First-principles data

crystal  space group  case  functional  remark  result  experiment
ordered Mg0.75Zn0.25S0.75Se0.25  Pmm2  (001)-plane biaxial strain: -1%  PBE  doubtful  directionally averaged hole effective mass (harmonic mean) 0.915 m_e  -
Mn3TeO6 (manganese orthotellurate)  R-3  ε_[11-20] = +0.5%, uniaxial  MACE-MPA-0 (machine-learned potential)  -  atomic volume 13 A^3/atom  unstrained Mn3TeO6 (R-3): volume 12.11 Å³/atom (293 K, diffraction)
K4ZnP2  R-3m  (0001)-plane biaxial strain: +1%  revPBE  -  calculated bandgap energy 1.0 eV  -
ordered Sn0.5Ge0.25Si0.25O2  C2  under biaxial strain of +1.5% in the (100) plane, other dimensions fixed  PBEsol  -  calculated direct gap E_g,dir 2.654 eV  -
Hf2Au  I4/mmm  -  MACE-MPA-0 (machine-learned potential)  -  atomic volume 20 A^3/atom  volume 20.19 Å³/atom (diffraction)
Pb2Ag2CTe  P-6m2  -  PBE  doubtful: it includes the strain energy of another functional's geometry  formation enthalpy 0.8 eV/atom  -
Rb2SiF6 (rubidium fluosilicate)  Fm-3m  ε_[111] = -0.5%, uniaxial  PET-MAD-S 1.6 (machine-learned potential)  -  strain energy per atom 0.041 meV per atom; applied uniaxial stress (σ > 0 for tension) -0.158 GPa  -
rock-salt lanthanum arsenide  -  -  PBE+D3(BJ)  -  B_0 70 GPa  bulk modulus 92 GPa